First-principles data

Task: estimate the SCAN result for Hg$_{2}$STe in P-4m2 (cell parameters taken from Cd$_{2}$STe).
Answer: calculated band-gap energy 0.0 eV

Task: estimate the r2SCAN+rVV10 result for Ta2NbN3 in R32 (+1.2% biaxial strain in the (0001) plane).
Answer: calculated band-gap energy 0.0 eV

Q: What does LDA give for HfGeS in P4/nmm?
A: The calculated band-gap energy is 0.0 eV.

Measurements on RuP2 (Pnnm) find an optical gap of 1.0 eV (298 K, approximate, sintered sample, diffuse reflectance).
Task: estimate the PBE0 result for marcasite RuP$_{2}$.
Answer: calculated band-gap energy 1.8 eV

Q: What does GW (G0W0@PBE) give for In$_{2}$AlP$_{2}$As in I-4m2?
A: The calculated band-gap energy is 1.6 eV.

Experimentally, Na (phase not stated) has a band gap of 0 eV (a metal, no gap).
Q: What does WC give for hexagonal close-packed Na?
A: The calculated band-gap energy is 0.0 eV.

Experiment gives MgO (rock salt, Fm-3m) at ambient pressure a band gap of 7.7 eV.
Task: estimate the GW (G0W0@PBE) result for rock-salt MgO (P = 4.5 GPa).
Answer: calculated band-gap energy 7.5 eV

Task: estimate the PBEsol0 result for Al$_{2}$PSb in P-4m2 (uniaxial [100] strain of -1%).
Answer: calculated band-gap energy 1.8 eV

Q: What does PBEsol give for AgPdSn2 in P-3m1?
A: The calculated band-gap energy is 0.0 eV.

In experiments on unstrained Mg2SiO4 (forsterite, Pnma), the band gap is 8.7 eV (300 K, normal-incidence specular reflectance).
Task: estimate the HSE06@PBE result for ringwoodite (Mg$_{2}$SiO$_{4}$) ((001) in-plane biaxial strain of -1.6%).
Answer: calculated band-gap energy 7.1 eV

In the lab, unstrained AlAs (F-43m) shows a band gap of 2.15 eV (300 K).
Task: estimate the HSE03 result for zinc-blende AlAs ((111) in-plane biaxial strain of +0.8%).
Answer: calculated band-gap energy 1.9 eV

Measurements on CdZnSe2 (alloy, F-43m) find a band gap of 2.1 eV (experimental value quoted from Adachi's 2009 compilation).
Q: What does HSE06 give for CdZnSe$_{2}$ in R3m?
A: The calculated band-gap energy is 1.8 eV.